DFT results

Nb6C5N (No. 162), -0.5% biaxial strain in the (0001) plane; r2SCAN meta-GGA; density of states N(E) averaged over approximately E_F ± 0.4 eV: 0.408 states/eV per atom; strain energy: 1.334 meV/atom; ⟨σ_∥⟩ (tension positive): -3.284 GPa
InAl3P3As (P3m1); HSE06 hybrid DFT; E_f: -0.6 eV atom⁻¹
CrVTi3N5 (No. 160); WC; total magnetic moment per atom: 0.2 μ_B/atom
UK2O4 (No. 139); rVV10+U; electron effective mass m*: 2.14 m₀
W2NbS5Te (P3m1); GFN1-xTB (tight binding) (remark: without LO-TO splitting); highest phonon wavenumber at q = 0 (without LO–TO splitting): 426 1/cm
C8H7Cl4N2O2 (No. 11); rVV10; average volume per atom: 12 Å3/atom [lab value: volume 11.99 Å³/atom (100 K, diffraction)]
Zn2CdS3 (No. 156); HSE06 hybrid DFT; calculated minimum direct band gap: 2.450 eV
LiNaFr2Se2 (No. 115); HSE06 hybrid DFT; onset energy of strong light absorption (abs. coeff. 10/μm): 3.889 eV; reflectance R at λ = 589 nm: 13.11 %; n(589 nm): 2.135; extinction coefficient at 589 nm: 0.000; n(193 nm): 1.698; extinction coefficient at 193 nm: 1.491
CH3Cl (No. 36); HSE06+D3; a-axis lattice constant: 6.383 angstrom; lattice parameter b: 5.081 angstrom; unit cell dimension c: 7.552 angstrom; volumetric mass density: 1.369 g cm⁻³; mean nearest-neighbour distance: 1.224 angstrom
YSi3 (I4/mmm); AM05 (remark: doubtful: it includes the strain energy of another functional's geometry); E_f: -0.5 eV atom⁻¹
Pb2Rb2AsP (No. 160); SevenNet-l3i5 (machine-learned potential); E_f: -0.3 eV atom⁻¹
ScGd2O2 (No. 139); PET-OMat-S (machine-learned potential); bulk modulus B: 30 GPa
C4H6O2Se2 (No. 2), on the lattice of C4H6O2S2; r2SCAN+D4 (remark: doubtful); electron effective mass m*: 3.57 m₀
wurtzite AlN (No. 186), +1.5% shear strain between [1-100] and [11-20]; r2SCAN meta-GGA; hole effective mass (harmonic mean over directions): 0.703 m₀; strain energy: 0.988 meV/atom; stress in shear: 2.026 GPa
KCNSe (Pbcm); r2SCAN+rVV10 (remark: doubtful: it includes the strain energy of another functional's geometry); E_f: -0.4 eV atom⁻¹
C8H8OS2 (P-1), +1.5% biaxial strain in the (001) plane, other dimensions held; r2SCAN+D3(BJ); mean nearest-neighbour distance: 1.213 angstrom; shortest C–neighbor distance in the first coordination shell: 1.088 angstrom; distance from C to its farthest first-shell neighbor: 1.504 angstrom
C6HBr2N3O6 (No. 5), at 1.5 GPa; rVV10; average volume per atom: 13 Å3/atom [lab value: C6HBr2N3O6 (C2) at ambient pressure: volume 14.61 Å³/atom (296 K, diffraction)]
Hg3TeSe2 (Cmc21); Hartree-Fock; calculated minimum direct band gap: 5.667 eV
Ge2HfSiO8 (No. 47); DFT (PBEsol); elastic-constant Debye temperature T_D: 674.2 K
MoTaO5 (No. 129); MACE-MPA-0 (machine-learned potential) (remark: without LO-TO splitting); highest phonon wavenumber at q = 0 (without LO–TO splitting): 947 1/cm
Al5AuMoTa (No. 25), +1% biaxial strain in the (100) plane, other dimensions held; r2SCAN+SOC; density of states N(E) averaged over approximately E_F ± 0.2 eV: 0.279 states/eV per atom
W2Ba3O9 (No. 166), at 3 GPa; MGGAC; calculated band gap: 3.4 eV
Pd3TeSSe4 (No. 156), +1% biaxial strain in the (0001) plane; r2SCAN+D3(BJ); average volume per atom: 20 Å3/atom
Ti3Ru (Fm-3m); MN15-L (remark: doubtful); total magnetic moment per atom: 0.9 μ_B/atom